Calculated properties

* Pt3S2Se4 (#8): r2SCAN+rVV10 computed band gap E_g 0.0 eV
* MgSn5O6 (#99), under biaxial strain of +0.8% in the (001) plane: PBE+D3(BJ) atomic volume 17 A^3/atom
* MoSSe (#156): PBE+D3(BJ) atomic volume 18 A^3/atom
* TlInSSe (#123), under an applied pressure of 2 GPa: DFT (PBE) unit cell dimension a 4.113 Å, lattice parameter c 5.776 Å, mass per unit volume 7.313 g/cc, mean NN distance 2.888 Å, shortest bond length from Tl to its first coordination sphere 2.888 Å, longest center-to-vertex distance in the Tl coordination polyhedron 2.908 Å
* GaSn3 (Fm-3m), on the lattice of GaPb3: r2SCAN meta-GGA (remark: doubtful) average DOS within approximately ±0.2 eV of the Fermi level 0.682 states/eV per atom, avg. Fermi velocity v_F 9.097 10⁵ m/s
* Fe2Co3PtNi2 (#47), under biaxial strain of -1% in the (001) plane: DFT (PBEsol) average DOS within approximately ±0.2 eV of the Fermi level 0.827 states/eV per atom, spin polarisation of the electronic states near the Fermi level -52.37 %, highest spin magnetic moment among all atomic sites 2.765 μB, elastic strain energy 2.083 meV/atom, average in-plane stress (σ_xx + σ_yy)/2 (tensile > 0) -2.769 GPa
* ordered CaTi0.5Zr0.5O3 (#123), under an applied pressure of 2 GPa: DFT (PBEsol) electron band mass 0.57 m₀
* SrNiSi2O6 (#15), lattice parameters set to CaNiSi2O6 values: DFT (PBEsol) highest spin magnetic moment among all atomic sites 1.641 μB
* CoAuSi4 (R-3m): DFT (PBEsol) average DOS within approximately ±0.2 eV of the Fermi level 0.361 states/eV per atom
* Pr2TiAlO6 (#148): SevenNet-0 (machine-learned potential) atomic volume 12 A^3/atom
* CdZn3O4 (Pm), +1% uniaxial strain along [010]: HSE06@PBE computed band gap E_g 2.0 eV; vs experiment: CdZn3O4 (alloy, P63mc): band gap = 2.46 eV (film, near-band-edge luminescence)
* Tl2LiBiCl6 (#123), lattice parameters set to Cs2LiBiCl6 values: PET-OMat-S (machine-learned potential) lowest optical-branch frequency at the BZ center (negative for an imaginary mode) -112.7 cm-1
* Nd2MnO4 (I4/mmm): LDA+U (remark: doubtful: the cells may be in different spin or electronic states, so their differences needn't come from the stated change) average DOS within approximately ±0.2 eV of the Fermi level 0.428 states/eV per atom, spin polarisation of the electronic states near the Fermi level -66.95 %, highest spin magnetic moment among all atomic sites 3.143 μB
* KAg2PS4 (#121): DFT (PBE) unit cell dimension a 6.613 Å, lattice parameter c 8.570 Å, mass per unit volume 3.669 g/cc, mean NN distance 2.345 Å; vs experiment: a = 6.598, c = 8.155 Å (single crystal, 293 K, single-crystal X-ray diffraction)
* NiSi3P4 (#121): DFT (PBEsol) unit cell dimension a 5.163 Å, lattice parameter c 10.35 Å, mass per unit volume 3.211 g/cc, mean NN distance 2.191 Å, shortest bond length from P to its first coordination sphere 2.142 Å, longest center-to-vertex distance in the P coordination polyhedron 2.279 Å; vs experiment: a = 5.16, c = 10.35 Å
* CaMn2PAs (#156): DFT (PBEsol) formation energy per atom -0.6 eV/atom
* FeCoNi (P3m1), +1.5% biaxial strain in the (0001) plane: DFT (PBE) average DOS within approximately ±0.2 eV of the Fermi level 1.278 states/eV per atom, avg. Fermi velocity v_F 2.329 10⁵ m/s, spin polarisation of the electronic states near the Fermi level -74.88 %, highest spin magnetic moment among all atomic sites 2.536 μB, elastic strain energy 5.886 meV/atom, average in-plane stress (σ_xx + σ_yy)/2 (tensile > 0) 5.297 GPa
* β-Ge3N4, under biaxial strain of +1% in the (0001) plane: DFT (PBE) lattice strain Δd/d_0 of the (0001) planes -0.413 %
* Pa (#139): PET-OMat-S (machine-learned potential) G_VRH 35.66 GPa, Hill-averaged Young's modulus 93.89 GPa, stiffness matrix element C11 118.0 GPa, stiffness matrix element C12 106.5 GPa, stiffness matrix element C13 19.87 GPa, stiffness matrix element C33 241.1 GPa
* ordered InGa0.5Al0.5O3 (#146), ε_[11-20] = +3%, uniaxial: DFT (PBEsol) atomic volume 11 A^3/atom
* ordered Ta0.5Nb0.5Co3 (#123), under biaxial strain of -1.6% in the (001) plane: DFT (PBEsol) lattice strain Δd/d_0 of the (001) planes 1.518 %
* WMo6CrN8 (Pm): DFT (PBE) computed band gap E_g 0.0 eV
* ordered Si0.5Sn0.5 (#186): DFT (PBEsol) atomic volume 27 A^3/atom
* ordered W0.5Mo0.5N (#44), ε_[010] = +1.2%, uniaxial: MACE-MPA-0 (machine-learned potential) atomic volume 10 A^3/atom